Calculations on BaHg2 [Imma] with DFT-PBEsol yield a mean atomic volume of 29.6 Å³/atom.
With PET-OMAD-S (machine-learned potential), we obtain for YHfB4 [P6/mmm] (1 + 1 superlattice) a mean atomic volume of 10.7 Å³/atom.
Calculations on Ti6Li2ZnSn3 [C2/m] with DFT-PBEsol yield a formation enthalpy of -0.25 eV per atom.
Calculations on BeZn2STeSe [C2] with DFT-r2SCAN yield an average nearest-neighbor distance around Se (CN = 4) of 2.400 Å and an average nearest-neighbor distance around Te (CN = 4) of 2.546 Å.
With TASK, we obtain for SrTiF6 [R-3m] a harmonic average of the effective mass of holes over crystal directions of 3.013 m_e.
Calculations on zinc-blende Sn0.5Ge0.5 (at 0.5 GPa) with DFT-r2SCAN yield a density of states within about 0.2 eV of the Fermi energy of 0.013 states/eV per atom.
In experiments on PtGa2 (Fm-3m), the band gap is 0 eV (CaF2 type, a metal, no gap). Calculations on fluorite-type PtGa2 with TPSS yield a theoretical E_g of 0.00 eV.
With SCAN, we obtain for Au2Cu [I4/mcm] (remark: doubtful) a density of states within about 0.2 eV of the Fermi energy of 0.312 states/eV per atom.
With DFT-PBEsol, we obtain for Ta3Ag [Pm-3n] a density of states within about 0.2 eV of the Fermi energy of 1.488 states/eV per atom.
Calculations on NaSrAs [F-43m] (on the lattice of NaSrP) with DFT-r2SCAN yield an average nearest-neighbor distance of 3.046 Å and a mean distance between the arsenic site and the 8 closest atoms of 3.046 Å.
Calculations on L21 ScCu2Ga with HISS yield a theoretical E_g of 0.00 eV.
With DFT-PBEsol, we obtain for Pb3Sn2SeTe4 [I4mm] (+1.2% uniaxial strain along [100]) a strain energy of 0.599 meV per atom and a uniaxial tensile stress (negative in compression) of 0.530 GPa.
With rev-vdW-DF2, we obtain for GaAl2BAs4 [P3m1] (remark: without LO-TO splitting) a highest-frequency Γ mode without LO–TO splitting of 593 cm⁻¹.
Calculations on Bi4Te4I3Cl [Cm] with DFT (LDA) yield a harmonic average of the effective mass of holes over crystal directions of 0.538 m_e.
Calculations on CaPb3F8 [Pm-3m] with DFT-r2SCAN yield a maximum phonon frequency at Γ (simulation cell) of 351.4 cm⁻¹ and a mixing enthalpy with respect to Fm-3m CaF2 and Fm-3m PbF2 of 13.75 meV per atom.
Calculations on MgHgSi2Sb4 [I-4] with DFT-HSE06 (remark: doubtful) yield an effective mass of electrons of 0.07 m_e.
With DFT-PBEsol, we obtain for Ca2Bi3 [C2/m] a density of states within about 0.4 eV of the Fermi energy of 0.420 states/eV per atom.
With DFT-PBEsol, we obtain for ordered CdS0.6Se0.4 [R-3m] (remark: without LO-TO splitting) a highest-frequency Γ mode without LO–TO splitting of 258 cm⁻¹.
Calculations on CaIrB [P-6m2] with DFT-PBEsol yield a formation enthalpy of -0.49 eV per atom.
Calculations on SrMg3Si2 [Pn-3m] with DFT-r2SCAN yield a mean atomic volume of 25.8 Å³/atom.
With HSE12s, we obtain for NbNiSn [F-43m] (at 3 GPa) (remark: without LO-TO splitting) a highest-frequency Γ mode without LO–TO splitting of 233 cm⁻¹.
Measurements on CuGaS2 (I-42d) find an electron mass of 0.13 m_e (phase-shift-difference). Calculations on CuAu-ordered CuGaS2 [P-4m2] with DFT (LDA) yield an effective mass of electrons of 0.12 m_e.
With DFT-PBEsol, we obtain for Li3AgSr4As4 [I-42m] a mean atomic volume of 23.0 Å³/atom.
Experiment gives unstrained Si (Ia-3) a volume of 18.26 Å³/atom (diffraction). Calculations on Si-III (-1.2% uniaxial strain along [111]) with DFT (LDA) yield a mean atomic volume of 17.8 Å³/atom.